Simulation summary

compound & symmetry & case & method & remark & result & experiment \\
\hline
AlGd$_{3}$O$_{6}$(110) surface & Cmc2$_{1}$ & - & r²SCAN & with the H2O split & adsorption energy for H$_{2}$O bound to a cationic metal or metalloid centre -1.84 eV; H$_{2}$O adsorption energy minus NH$_{3}$ adsorption energy on a metal/metalloid cation -0.88 eV & - \\
Zr2AlC MAX phase & P63/mmc & (10-11) surface & r²SCAN & - & E$_{surf}$ 1.9 J m⁻² & - \\
Ba$_{2}$O$_{5}$Sc$_{2}$ & C2/m & - & r²SCAN & - & ρ$_{calc}$ 4.96 g/cm3; E$_{compound}$ − E$_{competing}$ phases 71 meV per atom; cohesive energy E$_{c}$ 6.28 eV/atom & - \\
wadeite-type O$_{9}$Rb$_{2}$Si$_{3}$Sn & - & - & r²SCAN+rVV10 & - & volume 14 Å³/atom & volume 13.97 Å³/atom (diffraction) \\
ThCo3Si2 & P6/mmm & (20-21) surface & r²SCAN & - & work function φ 3.9 eV & - \\
Ti6Ga2P & P-62m & - & r²SCAN, for its lowest face & - & specific surface energy 2.09 J m⁻²; work function 4.06 eV & - \\
triclinic O$_{7}$Sr$_{2}$V$_{2}$ & - & - & r²SCAN & - & incompressibility 58 GPa & - \\
IrO$_{6}$Pb$_{2}$ & Pnnm & - & r²SCAN & - & volume 14 Å³/atom & - \\
tetragonal trirutile CrO$_{6}$Ta$_{2}$ & - & - & r²SCAN & - & ρ$_{calc}$ 8.44 g/cm3; E$_{compound}$ − E$_{competing}$ phases 16 meV per atom; cohesive energy E$_{c}$ 6.90 eV/atom & - \\
BBaBiS$_{4}$(201) surface & C2/m & - & r²SCAN+rVV10 & - & E$_{surf}$ 0.4 J m⁻² & - \\
Cl$_{6}$Cu$_{2}$Zr(011) surface & P1 & - & r²SCAN+D4 & perhaps lowered by a distortion & E$_{surf}$ 0.1 J m⁻² & - \\
BaSSe$_{2}$(101) surface & P$\bar{4}$2$_{1}$m & - & r²SCAN & - & ionization potential 4.7 eV & - \\